Simulation summary

- CsTlCu2I4 in I222: PET-MAD-S 1.6+D3(BJ) (machine-learned potential) formation energy per atom -0.81 eV atom⁻¹
- ordered Sc0.6Ga0.4N in No. 119, (001) plane strained biaxially by -3.6%, remaining dimensions unchanged: HSE06 computed VBM–CBM gap 3.04 eV
- Ti6Ge2Ta in P-62m: WC formation energy per atom -0.31 eV atom⁻¹
- BaRh3Ni2 in P6/mmm: PBEsol bulk modulus B0 153 GPa
- ordered Sn0.5Ge0.5 in No. 186: r2SCAN volumetric mass density 5.530 g/cm3, average nearest-neighbor distance 2.649 angstrom, a-axis lattice constant 4.317 angstrom, cell length c 7.119 angstrom, minimum pair distance r_min around Sn sites 2.649 angstrom
- barium molybdenum oxide BaMo2O4 in No. 74: r2SCAN maximum local spin moment 2.294 μ_B
- barium scandium bismuth nitride Ba2ScBiN6 in No. 123, +0.8% strain applied along the [110] axis: HISS computed VBM–CBM gap 0.00 eV
- C26H10N4O4 in No. 2: rVV10 volume 10.7 Å³/atom
- ZnCu2GeS2Se2 in No. 42: SOGGA11 (remark: doubtful: the gap is so narrow that the bands may be crossed or inverted) computed VBM–CBM gap 0.10 eV [observed: ZnCu2GeS2Se2 (alloy, I-4): band gap 1.69 eV (film, external quantum efficiency edge)]
- Au2CdGeS3Te in Cm: PBEsol formation energy per atom -0.17 eV atom⁻¹
- MoTiY2CSi2 in No. 8, ordered Cm structure with 100% unlike-atom pairs: r2SCAN electronic DOS in a window of about ±0.4 eV centered on the Fermi energy 0.562 states/eV per atom
- HgCsN3O6 in No. 146, -1.5% isotropic strain within the (0001) plane: HSE06+BSE lowest direct exciton binding energy 1.925 eV, lowest bright exciton energy 2.917 eV
- lithium thallium chloride Li2TlCl5 in No. 107: r2SCAN photon energy at which the absorption coefficient reaches 10 μm⁻¹ 3.328 eV, reflectance at 589 nm 6.683 %, optical constant n at 589 nm 1.697, extinction coefficient k at 589 nm 0.000, optical constant n at 193 nm 1.496, extinction coefficient k at 193 nm 0.009
- NiAg2Cu2Ir2 in P1, Cm order with 82% unlike pairs: HSE06 electronic DOS in a window of about ±0.4 eV centered on the Fermi energy 0.633 states/eV per atom
- CuNpNO in No. 129: MACE-MPA-0 (machine-learned potential) volume 12.2 Å³/atom
- CsKPb2As2 in P3m1: PBEsol (remark: without LO-TO splitting) highest-frequency Γ mode without LO–TO splitting 180 cm⁻¹
- InAl4As4Sb in R3m, +0.5% biaxial strain in the (0001) plane: GFN1-xTB (tight binding) strain energy per atom 0.321 meV/atom, mean in-plane normal stress in the tension-positive convention 0.472 GPa
- AuSr2O2I in No. 166: evGW@r2SCAN computed VBM–CBM gap 4.76 eV
- Al3Te2 in R-3m: HSE03 computed VBM–CBM gap 0.00 eV
- K2TiBr4I2 in C2/m: r2SCAN formation energy per atom -1.66 eV atom⁻¹
- intermetallic MnNi15 in No. 221, at the lattice parameters of MnFe15: vdW-DF2 net spin moment 0.69 μB per atom
- sodium indium bromide NaIn2Br3 in No. 15, ordered C2 structure with 56% unlike-atom pairs: SCAN (remark: doubtful: it includes the strain energy of another functional's geometry) ΔE vs. Immm order 5.238 meV/atom
- perovskite thallium manganese fluoride, +1% strain applied along the [001] axis: MACE-MPA-0 (machine-learned potential) strain energy per atom 0.339 meV/atom, stress along the uniaxial loading direction (positive for tension) 0.665 GPa
- normal spinel magnesium aluminum oxide, (110) plane strained biaxially by -1.5%, remaining dimensions unchanged: r2SCAN harmonic mean of the directional hole effective masses 2.076 m0, strain energy per atom 7.148 meV/atom, mean in-plane normal stress in the tension-positive convention -7.904 GPa